First-principles data

PtSSe, sheet, -1% biaxial strain in its plane / LDA+SOC / calculated electronic band gap: 1.34 eV
ordered Al$_{1.5}$Ga$_{0.5}$O$_{3}$ (#155) / PBEsol / ΔE$_{f}$: -2.84 eV atom⁻¹
AlGaInP$_{3}$ (#21) / GFN1-xTB (tight binding) / cell volume per atom: 23.1 A^3/atom
HfO$_{8}$TiV$_{2}$ (#8) / PBE (remark: doubtful: the gap is so narrow that the bands may be inverted) / directional harmonic mean hole mass ⟨1/m$_{h}$*⟩⁻¹: 2.726 m0
ZrNF (P-43m) / HSE06 / calculated electronic band gap: 3.75 eV
RhW (#187) / LDA / softest optical mode frequency at q = 0 (negative if unstable): 145.7 cm⁻¹
Ni$_{2}$Rh (#164) / PET-OMat-S (machine-learned potential) (remark: without LO-TO splitting) / highest phonon wavenumber at q = 0 (without LO–TO splitting): 263 cm⁻¹
ordered Cd$_{0.5}$Zn$_{0.5}$Se (#156) / B3PW91 / calculated lowest direct band-gap energy E$_{dir}$: 1.944 eV; vs expt.: Cd0.5Zn0.5Se (alloy, F-43m): band gap = 2.1 eV (experimental value quoted from Adachi's 2009 compilation)
LaLiO$_{6}$Sn$_{2}$ (#25) / LDA / cell volume per atom: 13.0 A^3/atom
CrMoS$_{2}$Se$_{2}$ (#156), +1.2% biaxial strain in the (0001) plane / rev-vdW-DF2 / ΔE vs. the undeformed cell: 3.082 meV atom⁻¹ / mean in-plane stress σ$_{∥}$ (positive = tensile): 2.396 GPa
CuGaO$_{6}$Ti$_{2}$ (#146) / PBE / polycrystalline shear modulus in the Voigt-Reuss-Hill approximation: 57.98 GPa / modulus of elasticity (Hill average): 156.0 GPa / elastic tensor component C$_{11}$: 298.7 GPa / elastic tensor component C$_{12}$: 154.9 GPa / elastic tensor component C$_{13}$: 95.83 GPa
MgZn3S3Se (R3m), +0.5% uniaxial strain along [1-100] / PBE+D3(BJ) / electron effective mass: 0.17 m0
C$_{4}$Mo$_{2}$TaV (#160) / PET-OMAD-S (machine-learned potential) / polycrystalline shear modulus in the Voigt-Reuss-Hill approximation: 156.8 GPa / modulus of elasticity (Hill average): 402.8 GPa / elastic tensor component C$_{11}$: 509.6 GPa / elastic tensor component C$_{12}$: 196.7 GPa / elastic tensor component C$_{13}$: 227.9 GPa / elastic tensor component C$_{33}$: 477.4 GPa
Hf$_{2}$O$_{8}$VZr (#65), -3.6% biaxial strain in the (001) plane, other dimensions held / MACE-MPA-0 (machine-learned potential) / ΔE vs. the undeformed cell: 43.49 meV atom⁻¹ / mean in-plane stress σ$_{∥}$ (positive = tensile): -17.25 GPa
HfSiO4 (P2) / PBEsol / cell volume per atom: 15.5 A^3/atom; vs expt.: HfSiO4 (I41/amd): volume = 10.73 Å³/atom (diffraction)
Y5Ga2N7 (R3m) / PET-OMat-S (machine-learned potential) / ΔE$_{f}$: -1.12 eV atom⁻¹
Fe6CoMnNi2 (P4mm) / rSCAN / density of states within about 0.2 eV of the Fermi energy: 0.676 states/eV per atom / spin polarisation near the Fermi level: -48.80 % / largest local spin magnetic moment μ$_{spin}$: 3.075 Bohr magnetons
cubic perovskite lead titanium oxide, at 8 GPa / LDA / electron effective mass: 0.63 m0
brookite (titania), -1.6% biaxial strain in the (010) plane / PBEsol / directional harmonic mean hole mass ⟨1/m$_{h}$*⟩⁻¹: 1.379 m0 / ΔE vs. the undeformed cell: 4.829 meV atom⁻¹ / mean in-plane stress σ$_{∥}$ (positive = tensile): -4.330 GPa; vs expt.: unstrained TiO2 (anatase, I41/amd): hole mass = 0.8 m_e (298 K)
Cd2HgZnS4 (Cm) / MACE-MPA-0 (machine-learned potential) / ΔE$_{f}$: -0.48 eV atom⁻¹
CoFeNiPt (#47), +1.5% biaxial strain in the (001) plane / rVV10 / density of states within about 0.2 eV of the Fermi energy: 0.702 states/eV per atom / mean carrier speed at the Fermi energy: 3.426 10⁵ m/s / spin polarisation near the Fermi level: -51.62 % / largest local spin magnetic moment μ$_{spin}$: 2.887 Bohr magnetons
C$_{2}$Mo$_{3}$N$_{4}$Zr$_{3}$ (#156) / MS2 (remark: doubtful: it includes the strain energy of another functional's geometry) / ΔE$_{f}$: -0.65 eV atom⁻¹
CHf$_{5}$N$_{4}$ (#166), +2% uniaxial strain along [0001] / PBEsol / density of states within about 0.2 eV of the Fermi energy: 0.282 states/eV per atom / ΔE vs. the undeformed cell: 5.029 meV atom⁻¹ / uniaxial stress (tension positive): 7.127 GPa
HfO$_{6}$Pb$_{2}$Zr (#160), +0.8% uniaxial strain along [0001] / GLLB-SC / electron effective mass: 0.41 m0